| formula | symmetry | case | experimental value | method | remark | result |
|---|---|---|---|---|---|---|
| CGa2N7Sc6 | Cm, No. 8 | long dopant–dopant distance | - | SCAN | - | computed widest gap near the Fermi level 0.606 eV; computed gap between filled and empty levels 0.000 eV |
| scandium indium nitride (ScInN2) | R-3m, No. 166 | neutral antisite In on the Sc sublattice (In_{Sc}), +1.6% biaxial strain in the (0001) plane (cubic {111}), 28-atom supercell | - | HSE06 | - | computed widest gap near the Fermi level 2.914 eV; computed gap between filled and empty levels 2.914 eV |
| Cs2AgSbCl6 double perovskite | Fm-3m | neutral Ag-on-Cs antisite, 30-atom cell | - | PBE | - | computed widest gap near the Fermi level 1.327 eV; computed gap between filled and empty levels 1.327 eV |
| GeO4Si | Cmmm, No. 65 | N on the O site (N_{O}) (next to 1 Ge and 2 Si), +1% equibiaxial strain parallel to (001), a {001} plane of the underlying tetragonal lattice, N doping level 25% | - | PBEsol | - | computed widest gap near the Fermi level 1.242 eV; computed gap between filled and empty levels 0.000 eV |
| GeN4Si2 | P2_1/m, No. 11 | C on the N site (C_{N}) (site 3 of 4), 1 in every 16 substituted | - | HSE06@PBE | - | computed widest gap near the Fermi level 2.742 eV; computed gap between filled and empty levels 1.948 eV; net spin moment of the cell 1 μB; largest spin moment on one atom 0.237 μB |
| cubic F6K2Si | Fm-3m, No. 225 | - | optical gap = 9.6 eV (powder, 7.3 K, exciton peak in synchrotron VUV luminescence excitation spectrum) | HSE06@PBE | - | computed widest gap near the Fermi level 9.935 eV; computed gap between filled and empty levels 9.935 eV |
| Na3Ag3O2I2 | P-4m2 | - | - | PBE | - | computed widest gap near the Fermi level 0.595 eV; computed gap between filled and empty levels 0.595 eV |
| Al3As2In2Sb3 | Cm, No. 8 | neutral Al vacancy defect (Vac_{Al}) (site 1 of 3), 30 atoms/cell | - | r2SCAN+D3(BJ) | - | computed widest gap near the Fermi level 0.761 eV; computed gap between filled and empty levels 0.000 eV |
| GeSi | C2/m, No. 12 | neutral antisite Si on the Ge sublattice (Si_{Ge}), -1% biaxial strain in the (11-20) plane (cubic {110}), 36-atom supercell | Si0.5Ge0.5 (alloy, amorphous): optical gap = 1.43 eV (film, hydrogenated a-Si,Ge:H, about 50 at.% Ge, magnetron sputtered, Tauc plot) | HSEsol | - | computed widest gap near the Fermi level 0.902 eV; computed gap between filled and empty levels 0.902 eV |
| gallium aluminum nitride (GaAl5N6) | P3m1, No. 156 | Si on the Al site (Si_{Al}) (site 3 of 5), with 5% silicon | - | PBEsol | - | computed widest gap near the Fermi level 3.081 eV; computed gap between filled and empty levels 0.000 eV |
| sulvanite-type Cu3S4Ta | P-43m, No. 215 | Se on the S site (Se_{S}), 1 in every 16 substituted | undoped Cu3S4Ta (P-43m): band gap = 2.83 eV (powder, optical spectroscopy) | PBE | - | computed widest gap near the Fermi level 1.866 eV; computed gap between filled and empty levels 1.866 eV |
| indium gallium aluminum phosphide (InGa4AlP6) | R3, No. 146 | Cd on the Ga site (Cd_{Ga}) (site 1 of 2), 1 in every 8 substituted | - | r2SCAN | - | computed widest gap near the Fermi level 1.472 eV; computed gap between filled and empty levels 0.000 eV |
| alpha-quartz O2Si | - | neutral Si vacancy defect (Vac_{Si}), 27 atoms/cell | undoped O2Si (quartz, P3121): band gap = 9.0 eV (approximate) | HSE06@PBE | - | computed widest gap near the Fermi level 4.166 eV; computed gap between filled and empty levels 2.023 eV; net spin moment of the cell 4 μB; largest spin moment on one atom 0.578 μB |
| chromium fluoride (CrF2) | P2_1/c, No. 14 | -1.2% biaxial strain in the (100) plane | CrF2 (P21/c): ordered moment = 3.6 μB (for Cr, give or take 0.2, at 1.9 K, by neutron diffraction, on a powder) | r2SCANh | - | computed widest gap near the Fermi level 3.152 eV; computed gap between filled and empty levels 3.152 eV; largest spin moment on one atom 3.095 μB |
| Al4AsP3 | Amm2, No. 38 | C on the As site (C_{As}), -1.2% (001) epitaxial strain, dopant fraction 1/4 | - | PBE | - | computed widest gap near the Fermi level 1.365 eV; computed gap between filled and empty levels 0.000 eV |
| WMoSeTe3 | P3m1 | - | - | LAK | - | computed widest gap near the Fermi level 0.716 eV; computed gap between filled and empty levels 0.716 eV |
| Hf3ZrO8 | I-42m | neutral Hf interstitial, 24-atom cell | - | PBEsol | - | computed widest gap near the Fermi level 1.659 eV; computed gap between filled and empty levels 0.507 eV |
| InGaAlN3 | P3m1 | - | - | HSE06@PBE | - | computed widest gap near the Fermi level 1.786 eV; computed gap between filled and empty levels 1.786 eV |
| calcium copper fluoride (CaCuF4) | I4/mcm, No. 140 | - | - | r2SCAN | - | computed widest gap near the Fermi level 3.080 eV; computed gap between filled and empty levels 1.823 eV |
| yttrium indium aluminum nitride (YInAlN3) | P3m1, No. 156 | - | - | PBE0+D3(BJ) | - | computed widest gap near the Fermi level 3.387 eV; computed gap between filled and empty levels 3.387 eV |
| Ge3N8Si3 | P-6, No. 174 | Sb on the Ge site (Sb_{Ge}), 1 in every 6 substituted | - | PBEsol | - | computed widest gap near the Fermi level 1.846 eV; computed gap between filled and empty levels 0.000 eV |
| CdZnS2 | P3m1 | Bi substituting for S (next to 3 Cd and 1 Zn), 1 in 18 | - | PBEsol | doubtful: the moment doesn't fit the electron count, so bands are partly filled on this k-mesh | computed widest gap near the Fermi level 0.213 eV; computed gap between filled and empty levels 0.000 eV |
| Ba2BrCuO2 | R-3m, No. 166 | neutral Ba vacancy defect (Vac_{Ba}), 24 atoms/cell | - | PBE | - | computed widest gap near the Fermi level 2.572 eV; computed gap between filled and empty levels 0.114 eV |
| In4S5Se | C2, No. 5 | - | - | HSE06 | doubtful: the k-points may have missed a band edge, or a crossing of bands | computed widest gap near the Fermi level 1.223 eV; computed gap between filled and empty levels 1.223 eV |
| ISSb | Pnma, No. 62 | Te on the I site (Te_{I}), with 25% tellurium | undoped ISSb (paraelectric orthorhombic Pnma): band gap = 1.89 eV (single crystal, 300 K, optical absorption spectroscopy) | PBEsol+D3(BJ) | - | computed widest gap near the Fermi level 0.923 eV; computed gap between filled and empty levels 0.000 eV |
| gallium aluminum phosphide (GaAl4P5) | Imm2, No. 44 | - | - | PBE | - | computed widest gap near the Fermi level 1.634 eV; computed gap between filled and empty levels 1.634 eV |
| α-quartz GeO2 | - | - | band gap = 6.6 eV (hexagonal, quartz type) | revPBE | - | computed widest gap near the Fermi level 3.583 eV; computed gap between filled and empty levels 3.583 eV |
| GeN8Si3Zn4 | P-4, No. 81 | - | - | mBJ | - | computed widest gap near the Fermi level 3.870 eV; computed gap between filled and empty levels 3.870 eV |
| AlAs5Ga7P3 | Pm, No. 6 | Si on the Ga site (Si_{Ga}) (site 4 of 7), with 7.14% silicon | - | PBE | - | computed widest gap near the Fermi level 0.752 eV; computed gap between filled and empty levels 0.000 eV |
| GeO8Si3 | C2, No. 5 | Ga on the Si site (Ga_{Si}) (site 2 of 2), 1 in every 6 substituted | - | PBE | - | computed widest gap near the Fermi level 4.305 eV; computed gap between filled and empty levels 0.000 eV |
| MgO3Si | C2/m, No. 12 | - | MgO3Si (enstatite, Pbca): band gap = 8.8 eV (300 K, normal-incidence specular reflectance) | HSEsol | - | computed widest gap near the Fermi level 6.174 eV; computed gap between filled and empty levels 6.174 eV |
| rutile SnO2 | P42/mnm | neutral Sn vacancy, under +3% of biaxial strain in the (001) plane, 24-atom cell | undoped SnO2 (P42/mnm): band gap = 3.6 eV (bulk) | LDA | - | computed widest gap near the Fermi level 1.194 eV; computed gap between filled and empty levels 0.000 eV |